Calculated properties

LuNi2B2C (I4/mmm)
functional: B3LYP
characteristic Debye temperature Θ: 433 K
experimental value: Debye temperature = 360 K (calorimetric, specific heat)

HoIr (#221)
functional: rev-vdW-DF2
E_f: -0.90 eV per atom
experimental value: formation enthalpy = -161 kJ/mol (298 K, high temperature calorimetry)

Er-211 (BaEr2CuO5)
functional: revPBE
E_f: -2.55 eV per atom

IrGe (Pnma)
functional: MACE-MPA-0 (a learned potential that was trained on PBE), at its own relaxed structure and not DFT's
average volume per atom: 15.9 Å3/atom
experimental value: volume = 15.37 Å³/atom (diffraction)